DFT results

## CHf3N4Zr2 [No. 160]
PBE results
cell volume per atom: 12.1 A^3/atom

## GaInSeTe [No. 8], biaxial ε_∥ = -0.5%, (100) plane
PBEsol results
cell volume per atom: 24.5 A^3/atom

## Fe3Ni2 [P4/mmm], -2.4% biaxial strain in the (001) plane
EAM (force field) results
cell volume per atom: 10.4 A^3/atom

## wurtzite Si0.5Ge0.5
GFN1-xTB (tight binding) results
cell volume per atom: 23.2 A^3/atom

## 1T-SSeSn
r2SCAN+D3(BJ) results
cell volume per atom: 24.5 A^3/atom

## Ge2HfO8Ti [No. 82]
MACE-MPA-0+D3(BJ) (machine-learned potential) results
cell volume per atom: 10.0 A^3/atom

## HfO4V [No. 123], at 3 gigapascals
PBEsol results
cell volume per atom: 9.5 A^3/atom

## AlAuI4 [No. 166]
LDA results
cell volume per atom: 30.2 A^3/atom

## Nb2O10Zr3 [No. 12]
PBEsol results
cell volume per atom: 10.5 A^3/atom

## AsSe3Tl3 [No. 160], biaxial ε_∥ = +2%, (10-10) plane
LDA results
cell volume per atom: 26.8 A^3/atom
observed: unstrained AsSe3Tl3 (R3m): volume = 28.50 Å³/atom (diffraction)

## Cd3Mg2STe4 [No. 8]
PET-MAD-S 1.6 (machine-learned potential) results
cell volume per atom: 32.2 A^3/atom

## InAlO3 [P63/mmc]
r2SCAN results
cell volume per atom: 10.9 A^3/atom

## ordered Sn0.5Si2.5N4 [No. 166]
PET-OMat-S (machine-learned potential) results
cell volume per atom: 9.3 A^3/atom

## NbSi4Ti [No. 51]
PBEsol results
cell volume per atom: 14.3 A^3/atom

## As [No. 221]
PBEsol results
cell volume per atom: 19.6 A^3/atom
observed: As (R-3m): volume = 21.52 Å³/atom (299 K, diffraction)

## Al2InN4Y [No. 10]
r2SCAN results
cell volume per atom: 10.9 A^3/atom